With GGA-PBEsol, we obtain for phosphorus-site arsenic (next to 3 Ru and 6 Zr) in ZrRuP (zirconium ruthenium phosphide) in P31m (1 in 9) a substitutional energy of 0.82 eV.
With vdW-DF3-opt2, we obtain for zinc-site copper in LaPt4Zn in Cmmm (1 in 6) (remark: doubtful: it includes the strain energy of another functional's geometry) a substitutional energy of 0.71 eV.
With HSE06, we obtain for ZnTe in Pmmn a calculated min. direct gap of 2.100 eV. Experiment gives ZnTe (F-43m) a band gap of 2.3 eV (bulk).
With LDA, we obtain for As substituting for Ge in GeSi7 in P2/c (1 in 4) (remark: doubtful: it includes the strain energy of another functional's geometry) a substitutional energy of 0.35 eV.
With HSE06+D3(BJ), we obtain for a sheet of Au2BrI in P42cm (1 layer) (remark: doubtful) an electron affinity χ of 2.65 eV.
With HSE06, we obtain for a neutral missing carbon atom (site 3 of 6) in Al4Hf2ZrC6 in R3m (52-atom cell, from the pure elements) (remark: doubtful: it includes the strain energy of another functional's geometry) a defect formation enthalpy ΔHf of 0.86 eV.
Calculations on vanadium-site niobium (8-fold site) in V3Mn4Si in R-3m (1 in 12) with GGA-PBEsol yield a D(E) averaged from about 0.4 eV below to about 0.4 eV above EF of 0.674 states/eV per atom, a DOS spin polarization near EF of -24.17 %, a total magnetization of the cell of 3.678 μ_B and a max. atomic spin moment ms of 0.540 μ_B.
With PET-OMat-S (machine-learned potential), we obtain for a neutral germanium-on-zinc antisite in Au4ZnGe in Fddd (36-atom cell, from the pure elements) (remark: doubtful: it relaxed to a cell whose proportions differ from the given one's by over 8%) a defect formation enthalpy ΔHf of 0.38 eV.
With r²SCAN, we obtain for the (100) face of LaPdZnGa2 in I-4m2 (6.5 Å film) a D(E) averaged from about 0.2 eV below to about 0.2 eV above EF of 0.640 states/eV per atom.
With mBEEF, we obtain for a neutral missing magnesium atom (8-fold site) in Mg4Y5Ag in P4/mmm (40-atom cell) a D(E) averaged from about 0.4 eV below to about 0.4 eV above EF of 0.931 states/eV per atom.
With HSE06, we obtain for the (10-10) surface of CdGa2HfO6 in P-3m1 (11.9 Å film) a calculated bandgap energy of 2.79 eV.
Calculations on TaRh2Zn in I4/mmm with GGA-PBEsol yield a c13 of 215.1 GPa, a c33 of 327.4 GPa, a c44 of 119.6 GPa, an isotropic Poisson ratio (VRH) of 0.334, a polycrystalline longitudinal sound velocity of 5.262 km s⁻¹ and a transverse wave speed cT in a polycrystalline solid of 2.628 km s⁻¹.
With r²SCAN, we obtain for the (110) face of CaYPt2 in Fm-3m (9.7 Å film) a work function Φ of 3.06 eV.
Calculations on the (110) surface of Ag4CuZn5 in P4/mmm (8.4 Å film) with HISS (remark: doubtful) yield a D(E) averaged from about 0.2 eV below to about 0.2 eV above EF of 0.181 states/eV per atom.
With GGA-PBEsol, we obtain for the neutral hydrogen interstitial in Cs2NaAsBr6 in Fm-3m (30-atom cell) (remark: doubtful: the moment doesn't fit the electron count, so bands are partly filled on this k-mesh) a total magnetization of the cell of 0.855 μ_B and a max. atomic spin moment ms of 0.185 μ_B.
Calculations on the (110) surface of Ga2GeTe in I-42d (8.4 Å film) with GGA-PBEsol yield an electron affinity χ of 4.06 eV.
Calculations on the (110) face of Rb2NaRuF6 in Fm-3m (12.0 Å film) with HSE06 yield an electron affinity χ of 3.44 eV.
With r²SCAN, we obtain for a neutral S vacancy in Ba2Fe2OS2F2 in I4/mmm (36-atom cell) a mean outward displacement of first-shell atoms from the defect site of 0.194 angstrom and a largest atomic shift in the host crystal of 0.296 angstrom.
With r²SCAN, we obtain for CaP (calcium monophosphide) in P-62m a ΔEf of -1.27 eV/atom.
With LDA, we obtain for the (10-10) face of Sc3Rh2In3 in P-62m (6.4 Å film) (remark: doubtful: it includes the strain energy of another functional's geometry) a surface energy per unit area of 1.86 J/m².
With HSEsol, we obtain for the (100) surface of Sc5BiSe4 in Immm (7.8 Å film) (remark: doubtful: it includes the strain energy of another functional's geometry) a surface energy per unit area of 0.89 J/m².
With DD-RSH-CAM, we obtain for ZrTiO4 (zirconium titanate) in Pmn21 a calculated bandgap energy of 5.49 eV. Measurements on ZrTiO4 (alloy, Pbcn) find a band gap of 3.65 eV (diffuse reflectance at room temperature).
With r²SCAN, we obtain for zinc-site gold in Ag2Zn2Sn in P4/mbm (1 in 12) a D(E) averaged from about 0.4 eV below to about 0.4 eV above EF of 0.275 states/eV per atom.
Calculations on the (010) face of Pb4O2SBr2 in C2/m (8.1 Å film) with mBEEF yield an electron affinity χ of 3.04 eV.
With GGA-PBEsol, we obtain for FePtPd6Ni8 in Cmmm a D(E) averaged from about 0.4 eV below to about 0.4 eV above EF of 1.298 states/eV per atom, a DOS spin polarization near EF of -49.13 %, a modulus of rigidity (Hill average) of 89.13 GPa, a Young's modulus E in the Hill approximation of 235.1 GPa, a maximum zone-centre phonon frequency ω_max of the modelled cell of 279.4 1/cm and a max. atomic spin moment ms of 3.073 μ_B.
Calculations on the (110) face of TiVO4 in I41md (11.4 Å film) with r²SCAN yield an ionization potential of 5.83 eV.
With r2SCAN+SOC, we obtain for the (010) surface of Ti3Mo2Pt in Cmmm (6.6 Å film) a work function Φ of 4.36 eV.
Calculations on a neutral Ag interstitial in Ca3Y3AgS8 in R-3m (30-atom cell) with LAK yield a calculated largest energy gap near the Fermi level of 0.613 eV and a calculated occupied-unoccupied gap of 0.000 eV.
Calculations on S substituting for P in BaIrP in P213 (1 in 8) with r²SCAN yield a D(E) averaged from about 0.4 eV below to about 0.4 eV above EF of 0.257 states/eV per atom.
Calculations on the (010) face of Cs2NH5 in Cm (10.9 Å film) with HSE06 yield a vertical distance between the film's topmost and bottommost nuclei of 10.56 angstrom and a minimum nearest-neighbour distance of 1.014 angstrom.
Calculations on the (110) surface of MnIrCoAl in F-43m (6.2 Å film) with HSE06 (remark: doubtful) yield a work function Φ of 4.56 eV.
Calculations on the (11-20) face of RbGdO2 in R-3m (5.3 Å film) with GGA-PBEsol yield an electron affinity χ of 1.55 eV.